Simulation summary

HSE predicts that rhombohedral ordered Mg0.5Cd0.5S (space group R-3m) has a calculated band gap of 2.24 eV.

HSE06+D3(BJ) gives rhombohedral Ca3Sb2S4Te2 (space group R-3m) a calculated band gap of 1.40 eV.

HISS+SOC gives rhombohedral B4PAs2Sb (space group R3m) a calculated band gap of 1.28 eV.

GGA-PBEsol gives orthorhombic SrCuH3 (space group Cmc21) (P = 10 GPa) a calculated band gap of 1.25 eV.

GAM gives K3Li3P2 (space group R-3m) a calculated band gap of 1.01 eV.

HSE predicts that CoCu7 (space group Fm-3m) (remark: not the ground state) has a calculated band gap of 0.00 eV.

r²SCAN predicts that cubic ordered MgZn0.75Cd0.25In (space group P-43m) has a calculated band gap of 0.00 eV.

DD-RSH-CAM gives trigonal YScInN3 (space group P3m1) ((10-10)-plane biaxial strain: -1.5%) a calculated band gap of 2.31 eV.

optB86b-vdW gives tetragonal IrNi (space group P4/mmm) (in the unit cell of IrRh) a calculated band gap of 0.00 eV.

PBEsol+D3(BJ) predicts that cadmium telluride (uniaxial strain ∥ [001]: +1%) has a calculated band gap of 0.72 eV. As measured, unstrained CdTe (F-43m) has a band gap of 1.56 eV (bulk).

HSE gives monoclinic Y2Cu3In (space group Cm) a calculated band gap of 0.00 eV.

HSE gives trigonal InGaAsBi (space group P3m1) a calculated band gap of 0.00 eV.

M06-2X predicts that orthorhombic ordered AlP0.5As0.25Sb0.25 (space group Amm2) ((001)-plane biaxial strain: +1.5%) has a calculated band gap of 3.46 eV.

r²SCAN gives tetragonal CsAcF4 (space group P4/mmm) (+3% uniaxial deformation along [001], cell otherwise fixed) a calculated band gap of 6.49 eV.

DFT-LDA gives tetragonal YBaCuFeO5 (space group P4mm) (uniaxial strain ∥ [001]: +2%) (remark: not the ground state) a calculated band gap of 0.00 eV.

r²SCAN predicts that tetragonal ZrZnGe2 (space group P4/nmm) has a calculated band gap of 0.00 eV.

HSE gives rhombohedral ordered SnS0.25Te0.75 (space group R-3m) (uniaxial strain ∥ [11-20]: +1%) a calculated band gap of 0.00 eV.

HSE gives trigonal PdAgNiSn2 (space group P3m1) a calculated band gap of 0.00 eV.

r²SCAN predicts that Mg2CuAlSe4 (space group I-42m) (-3% biaxial strain in the (100) plane) has a calculated band gap of 2.02 eV.

r2SCAN+D3(BJ)-ATM+SOC gives tetragonal Pt2CdCu (space group P4/mmm) a calculated band gap of 0.00 eV.

HSE gives Cu5Ga (space group Cmmm) (-1% biaxial strain in the (001) plane) a calculated band gap of 0.00 eV.

GGA-PBEsol gives K3NaN4Cl2 (space group Cm) a calculated band gap of 0.00 eV.

r²SCAN gives orthorhombic Cs2KNaOI2 (space group Immm) ((001) biaxial strain, ε∥ = +2.4%, ε⊥ = 0) a calculated band gap of 1.89 eV.

HSEsol+SOC gives Ta8AlGaGe2 (space group P422) a calculated band gap of 0.00 eV.

r²SCAN gives aluminum arsenide ((001)-plane biaxial strain: -1.5%) a calculated band gap of 1.68 eV. In the lab, unstrained AlAs (F-43m) shows a band gap of 2.16 eV.

GGA-PBEsol gives monoclinic Sc2GaN3 (space group C2/m) a calculated band gap of 0.52 eV.

HSE predicts that tetragonal Zr2HfGa5 (space group I4mm) has a calculated band gap of 0.00 eV.

r2SCAN+SOC predicts that orthorhombic La6Cu3Ni (space group Amm2) (+1% uniaxial deformation along [010], cell otherwise fixed) has a calculated band gap of 0.00 eV.

r²SCAN gives NaLi5Cl3Br3 (space group P1) a calculated band gap of 5.51 eV.

HSE predicts that rhombohedral Sc3C2 (space group R-3m) (in the unit cell of Sc3N2) has a calculated band gap of 0.00 eV.

HSE predicts that orthorhombic Be2CdS2Se (space group Cmc21) has a calculated band gap of 3.61 eV.

GLLB-SC gives SrCoO6Br (space group P312) a calculated band gap of 2.23 eV.